DFT results

crystal & symmetry & system & theory & result & measured \\
\hline
Zr3Al & Pm-3m & under an applied pressure of 4 GPa & PBE & mean density of states in a window of roughly ±0.2 eV centred on EF 0.719 states/eV per atom; ⟨vF⟩ 3.397 10⁵ m/s & - \\
wurtzite HgTe & - & - & PBEsol & density 7.867 g cm⁻³; average nearest-neighbor distance 2.821 angstrom; a-axis lattice constant 4.602 angstrom; lattice constant c 7.553 angstrom; mean bond length between the Hg site and its 4 nearest neighbours 2.823 angstrom & HgTe (F-43m): density = 8.081 g/cm³ (single crystal, 290 K) \\
ilmenite-type CdGeO3 & - & - & PBEsol & K0 166 GPa & - \\
ceria (CeO2) & Fm-3m & +0.75% biaxial strain in the (001) plane & MS2 & mean atomic volume 13.4 Å^3/atom & unstrained CeO2 (Fm-3m): volume = 13.18 Å³/atom (298 K, diffraction) \\
TaMo3 & Fm-3m & - & PBE & mean atomic volume 16.4 Å^3/atom & - \\
antifluorite Rb2S & Fm-3m & under biaxial strain of +1.6% in the (001) plane & PBE+D3(BJ) & mean atomic volume 39.0 Å^3/atom & unstrained Rb2S (Fm-3m): volume = 37.31 Å³/atom (diffraction) \\
HfTiNbN3 & I4mm & - & PBEsol & enthalpy of formation -1.65 eV per atom & - \\
W2Al3 & I4/mmm & - & r2SCAN & K0 166 GPa & - \\
LaGe2 & I4/mmm & - & PET-OMat-S (machine-learned potential) & mean atomic volume 26.8 Å^3/atom & - \\
TaTiAl2 & P4/mmm & superlattice with a 1 + 1 repeat & r2SCAN & K0 143 GPa & - \\
SiTiC & Cmmm & - & PET-MAD-S 1.6 (machine-learned potential) & lowest Γ-point phonon frequency excluding acoustic modes (imaginary reported as negative) -229.6 cm⁻¹ & - \\
NaAs3 & R-3m & - & r2SCAN & mean atomic volume 35.2 Å^3/atom & - \\